Calculated properties

We ran MACE-MPA-0 (machine-learned potential) on W (Pm-3n) (+1% uniaxial strain along [110]) (remark: without LO-TO splitting) and found that its top zone-centre optical mode is 185 cm-1. We ran r²SCAN on CuInSb (Fmmm, No. 69) (remark: without LO-TO splitting) and found that its top zone-centre optical mode is 147 cm-1. When SrMn2Sb2 (P-3m1, No. 164) (+2% equibiaxial strain in (0001)) is calculated with PBEsol (remark: not the ground state; without LO-TO splitting), the top zone-centre optical mode is 232 cm-1. We ran r²SCAN on Ta2ZrC2Si (I4mm, No. 107) (remark: without LO-TO splitting) and found that its top zone-centre optical mode is 626 cm-1. We ran PBEsol on NaAg2InCl6 (R3, No. 146) ((0001)-plane biaxial strain: -4.5%, cell clamped out of plane) (remark: without LO-TO splitting) and found that its top zone-centre optical mode is 293 cm-1. We ran PBEsol on ScZr4Al (Cmmm, No. 65) (remark: without LO-TO splitting) and found that its top zone-centre optical mode is 239 cm-1. When Cd5SSeTe3 (R3m, No. 160) (uniaxial strain ε = +0.8% along [0001]) is calculated with HSE06 (remark: without LO-TO splitting), the top zone-centre optical mode is 269 cm-1. When Mn3Pt (Pm-3m, No. 221) ((110)-plane biaxial strain: +3%, cell clamped out of plane) is calculated with PBEsol (remark: doubtful; without LO-TO splitting), the top zone-centre optical mode is 274 cm-1. When Ga3BN2As2 (Cm, No. 8) is calculated with PBEsol (remark: without LO-TO splitting), the top zone-centre optical mode is 825 cm-1. We ran PET-OMat-S (machine-learned potential) on TiPt5P (P4/mmm, No. 123) (remark: without LO-TO splitting) and found that its top zone-centre optical mode is 325 cm-1. We ran SevenNet-l3i5 (machine-learned potential) on SrAuGa2Sn (Imm2) (remark: without LO-TO splitting) and found that its top zone-centre optical mode is 177 cm-1. We ran HSE06 on CaCu (Cmcm, No. 63) (remark: without LO-TO splitting) and found that its top zone-centre optical mode is 190 cm-1. We ran rVV10 on Ca2MnO2Cl2 (I4/mmm) (remark: without LO-TO splitting) and found that its top zone-centre optical mode is 603 cm-1. We ran PBEsol on Hf2ZrCN2 (P3m1, No. 156) (uniaxial strain ε = +1.5% along [11-20]) (remark: without LO-TO splitting) and found that its top zone-centre optical mode is 607 cm-1. When BaSbO3 (R-3, No. 148) (-0.75% equibiaxial strain in (11-20)) is calculated with HISS+SOC (remark: without LO-TO splitting), the top zone-centre optical mode is 701 cm-1. When unstrained BaSbO3 (breathing-distorted cubic perovskite, Fm-3m) is measured, the highest zone-centre phonon is 672 cm⁻¹ (powder, Raman scattering). When Fr6Te2SeS (P3, No. 143) is calculated with HSE06 (remark: without LO-TO splitting), the top zone-centre optical mode is 379 cm-1.